AlGa2Sb3 in No. 12
functional: r2SCAN+D4
electronic DOS in a window of about ±0.2 eV centered on the Fermi energy: 0.331 states/eV per atom

Nb2MnMg2O8 in No. 15
functional: PBE+U
net magnetic moment μ: 0.0 μB per atom

Ba4Sn3PbO12 in Im-3m
functional: LDA
remark: doubtful: it includes the strain energy of another functional's geometry
formation energy: -2.4 eV per atom

CuGaS2 in P3m1, -3% biaxial strain in the (0001) plane
functional: PET-OMat-S (machine-learned potential)
strain energy: 15.96 meV/atom
⟨σ_∥⟩ (tension positive): -4.514 GPa

rutile FeF2 in P42/mnm
functional: CHGNet 0.3.0 (machine-learned potential)
mean atomic volume: 13 Å³ per atom
measured: volume = 12.16 Å³/atom (diffraction)

MnCoLuSi2 in No. 119
functional: SevenNet-0 (machine-learned potential)
second-order elastic constant C44: 60.58 GPa

cubic InP in No. 216
functional: PBE
average electron effective mass: 0.03 m_0
measured: electron mass = 0.077 m_e (zincblende, 300 K)

Mo2SSe3 in No. 156
functional: GFN1-xTB (tight binding)
remark: doubtful: it relaxed to a cell whose proportions differ from the given one's by over 8%
mean atomic volume: 20 Å³ per atom

In2O in Pn-3m
functional: r2SCAN
softest optical mode frequency at q = 0 (negative if unstable): -84.77 cm⁻¹

SnSi6Ge7 in No. 146, biaxial ε_∥ = +1.6%, (0001) plane
functional: PBEsol
cell length a: 10.70 Å
c lattice constant: 9.685 Å
theoretical density: 4.130 g/cc
average nearest-neighbor distance ⟨d_NN⟩: 2.429 Å
minimum first-shell coordination distance d_min of Ge: 2.408 Å
d_max from Ge to its first coordination shell: 2.630 Å

GeSi3C3Sn in R3m, +0.5% uniaxial strain along [1-100]
functional: PBEsol
mean atomic volume: 14 Å³ per atom

SnInNaO4 in No. 26
functional: r2SCAN
remark: doubtful
hole effective mass (harmonic mean over directions): 1.737 m_0

antiperovskite GaCr3N
functional: PBE
cell length a: 3.822 Å
theoretical density: 7.131 g/cc
average nearest-neighbor distance ⟨d_NN⟩: 2.069 Å
minimum first-shell coordination distance d_min of Ga: 2.702 Å
d_max from Ga to its first coordination shell: 2.702 Å
measured: a = 3.88 Å (powder)

Al5P3As2 in No. 160, same cell size and shape as Ga5P3As2
functional: revPBE+D3(BJ)
calculated E_g: 1.5 eV

GeC in No. 194, under 2 GPa
functional: GFN1-xTB (tight binding)
calculated direct gap E_g,dir: 1.421 eV

AlFeBi2O6 in No. 12, under 8 GPa
functional: PET-OMat-S (machine-learned potential)
mean atomic volume: 11 Å³ per atom

α-Pt2Si, biaxial ε_∥ = +2.4%, (110) plane
functional: PBE
cell length a: 3.993 Å
c lattice constant: 6.164 Å
theoretical density: 14.15 g/cc
average nearest-neighbor distance ⟨d_NN⟩: 2.522 Å
minimum first-shell coordination distance d_min of Si: 2.522 Å
d_max from Si to its first coordination shell: 2.522 Å
measured: unstrained Pt2Si (ZrH2 type, I4/mmm): a = 3.93, c = 5.92 Å; unstrained Pt2Si (α, ZrH2 type, I4/mmm): density = 15.196 g/cm³ (at 34 at.% Si, X-ray density)

MgSnO2 in P4mm
functional: LDA
calculated E_g: 1.4 eV

GaIn3SbAs3 in No. 160
functional: LDA
mean atomic volume: 28 Å³ per atom

C, sheet
functional: RPBE
softest optical mode frequency at q = 0 (negative if unstable): 824.7 cm⁻¹

ZnCdMg2S4 in No. 99
functional: PBEsol
remark: doubtful
average electron effective mass: 0.31 m_0

NiCo2Fe3 in No. 123
functional: LDA
remark: without LO-TO splitting
maximum zone-center phonon frequency (no LO-TO splitting): 272 cm⁻¹

CoCu in P2/m
functional: PBE
formation energy: 0.1 eV per atom

Sb in Pm-3m
functional: vdW-DF
calculated E_g: 0.0 eV
measured: Sb (amorphous): band gap = 0.1 eV

chalcopyrite MgSiAs2 in No. 122
functional: HSE06@PBE
calculated direct gap E_g,dir: 1.845 eV
measured: optical gap = 1.83 eV (at an unstated temperature)

La4LuSc3O12 in P-1, +2% uniaxial strain along [001]
functional: r2SCAN
mean atomic volume: 14 Å³ per atom

Pd3Co5 in No. 6
functional: SevenNet-l3i5 (machine-learned potential)
G_VRH: 53.22 GPa
VRH-averaged elastic modulus E: 146.4 GPa
Poisson's ratio (Voigt–Reuss–Hill average): 0.375
polycrystalline P-wave velocity: 5.185 km s⁻¹
transverse acoustic velocity v_T in polycrystalline form: 2.316 km s⁻¹
elastic Debye temperature θ_D: 332.2 K

TaVRe in Imma, on the lattice of HfVRe
functional: LDA
electronic DOS in a window of about ±0.2 eV centered on the Fermi energy: 0.961 states/eV per atom

MoTaSe4, 2D slab, same cell size and shape as TaMoS4
functional: PBEsol
average nearest-neighbor distance ⟨d_NN⟩: 2.530 Å
vertical height h between the lowest and highest atoms: 3.479 Å
avg. NN distance at the Se site (3 neighbors): 2.539 Å

GaIn5N6 in No. 157
functional: PET-OMat-S (machine-learned potential)
G_VRH: 61.26 GPa
VRH-averaged elastic modulus E: 157.9 GPa
second-order elastic constant C11: 212.8 GPa
second-order elastic constant C12: 89.67 GPa
second-order elastic constant C13: 73.01 GPa
second-order elastic constant C33: 223.8 GPa

Ge2CO6 in No. 5, shear strain of +1.5% between the [010] and [100] directions
functional: WC
average electron effective mass: 0.56 m_0

ScLaO3 in No. 156
functional: PBEsol
formation energy: -3.4 eV per atom